Formula & Symmetry & System & Theory & Remark & Result & measured \\
\hline
tetragonal Fe$_3$Co$_4$Si & I4/mmm & - & r2SCAN & - & transport spin polarization (negative if minority spins dominate) 89 %; minimum plasma frequency over all directions 5.55 eV; maximum plasma frequency over all directions 5.76 eV; resistivity–mean free path product 13.5 10⁻¹⁶ Ω m²; best-axis ρλ product 12.6 10⁻¹⁶ Ω m²; resistivity times electron mean free path along the axis where the product is largest 15.7 10⁻¹⁶ Ω m² & - \\
orthorhombic HoCoSi$_2$ & Cmcm & - & r2SCAN & - & cell volume per atom 16 Å³ per atom & volume = 15.36 Å³/atom (diffraction) \\
tetragonal Cu$_2$MgGeSe$_4$ & I$\bar{4}$2m & (001) face & DD-RSH-CAM, as a correction to r²SCAN+rVV10 & - & E$_{vac}$ − E$_{VBM}$ (DD-RSH-CAM) 5.75 eV; E$_{vac}$ − E$_{CBM}$ (DD-RSH-CAM) 3.78 eV & - \\
orthorhombic Ca$_2$Au$_2$Bi & Cmmm & (010) face & r²SCAN+rVV10 & - & surface formation energy 0.8 J m-2 & - \\
pyrochlore scandium disilicate & - & H at an interstitial site (H$_{\mathrm{i}}$) & derived from the study of a defect (r²SCAN, against HSE06's band edges), and from the study of self-trapping (r²SCAN, with the carrier's self-interaction removed) & - & reaction energy for replacement of a hole by a proton -0.49 eV & - \\
cubic Sc$_2$Ir$_6$B & Fm$\bar{3}$m & (111) face & r2SCAN & - & vacuum work function 5.2 eV & - \\
tetragonal Cu$_4$TiTe$_4$ & I$\bar{4}$2m & - & r2SCAN & - & mass per unit volume 6.32 g/cm^3; decomposition energy (negative if stable) -2 meV per atom; E$_{coh}$ 3.61 eV atom⁻¹ & - \\
monoclinic SrCa$_7$Ge$_{16}$O$_{40}$ & Cm & - & r²SCANh & - & cell volume per atom 11 Å³ per atom & - \\
tetragonal Rb$_2$AgIn$_7$ & P$\bar{4}$m2 & (111) face & r2SCAN & - & surface formation energy 0.5 J m-2 & - \\
tetragonal CdZn$_4$O$_5$ & I$\bar{4}$m2 & - & r2SCAN & - & G-modulus 33 GPa; elastic modulus (E) 91 GPa & - \\
Mg8Hg3OsS12 & P1 & - & HSE06 & - & calculated bandgap energy 1.2 eV & - \\
Ga2SiSe & I-42d & - & r2SCAN & - & bulk modulus K 64 GPa & - \\
cubic Au$_2$HfAl & Fm$\bar{3}$m & - & the RPA on the rivals' mixture (on r²SCAN's orbitals) & - & energy relative to the competing phase assemblage in the random-phase approximation 42 meV per atom & - \\
triclinic Sc$_2$Te$_5$O$_{13}$ & P$\bar{1}$ & - & r²SCAN+rVV10 & - & cell volume per atom 14 Å³ per atom & - \\
monoclinic CoNi$_2$Bi$_2$S$_2$ & C2/m & - & r2SCAN & - & G-modulus 25 GPa; elastic modulus (E) 66 GPa & - \\
monoclinic NaCaMgAlSi$_4$O$_{12}$ & C2 & - & r²SCAN+rVV10 & - & G-modulus 83 GPa; elastic modulus (E) 207 GPa & - \\
monoclinic Ca$_2$TiWO$_6$ & P2$_1$/c & - & r2SCAN & - & cell volume per atom 12 Å³ per atom & - \\
monoclinic Y$_5$UN$_6$ & C2/m & - & PBEsol & - & calculated bandgap energy 0.0 eV & - \\
Cd4TeSe2S & I-42m & - & r²SCAN+rVV10 & - & mass per unit volume 5.51 g/cm^3; decomposition energy (negative if stable) 11 meV per atom; E$_{coh}$ 2.70 eV atom⁻¹ & - \\
orthorhombic Rh$_2$CuZn$_3$ & Cmmm & (110) face & r²SCAN+rVV10 & - & vacuum work function 4.4 eV & - \\
monoclinic Ba$_5$Sb$_2$O$_2$ & C2/m & - & r2SCAN & - & mass per unit volume 4.45 g/cm^3; decomposition energy (negative if stable) 137 meV per atom; E$_{coh}$ 4.18 eV atom⁻¹ & - \\
Gd4Bi3 & I-43d & (211) surface & r2SCAN & on the second side of (211), next to Gd & r²SCAN barrier height E$_b$ for dissociative chemisorption of gaseous H$_2$ 0.09 eV; ΔE‡_diss(H$_2$*, r²SCAN) 0.33 eV; r2SCAN saddle-point energy for H$_2$ dissociation 0.09 eV; final-state energy for H$_2$ dissociation onto adjacent sites (r2SCAN) -1.46 eV & - \\
rhombohedral Sc$_6$OsO$_{12}$ & R$\bar{3}$ & - & r2SCAN & - & cell volume per atom 11 Å³ per atom & - \\
IrGe & Pnma & (101) surface & PBEsol & - & vacuum work function 4.9 eV & - \\
triclinic LiV$_4$O$_{10}$ & P1 & - & r²SCAN+U & the magnetic order is undecided & largest atomic magnetic moment 0.66 μ_B; magnetic polarization J 0.00 T; energy by which FM order is favored over the best competing order -1 meV per magnetic atom & - \\
trigonal MgSb$_4$Te$_7$ & P$\bar{3}$m1 & - & vdW-DF3-opt2 & - & cell volume per atom 32 Å³ per atom & - \\
trigonal Pt$_3$Zn$_2$ & P$\bar{3}$m1 & (10$\bar{1}$1) face & RPBE & on (10−11), next to Pt and Zn, at a higher saddle than the lowest, with the bond at 1.40 Å & RPBE energy of the O$_2$ dissociation transition state relative to the gas-phase molecule and clean surface 0.00 eV & - \\
tetragonal tristrontium aluminate & I4/mmm & - & HSE06 & - & net magnetization 0.0 Bohr magnetons per atom & - \\
Si2Se & Cmcm & - & r²SCAN+D4 & - & net magnetization 0.0 Bohr magnetons per atom & - \\
triclinic Ca$_3$La$_2$Ag$_3$CrF$_{18}$ & P1 & - & r2SCAN & - & bulk modulus K 69 GPa & - \\
rhombohedral DyZnPO & R$\bar{3}$m & (0001) face & RPBE & - & DFT-RPBE adsorption energy E$_{ads}$ of H 1.19 eV & - \\
α-quartz GeO2 & P3121 & - & DD-r²SCANH with spin-orbit coupling & - & calculated bandgap energy 7.5 eV & band gap = 6.6 eV (hexagonal, quartz type) \\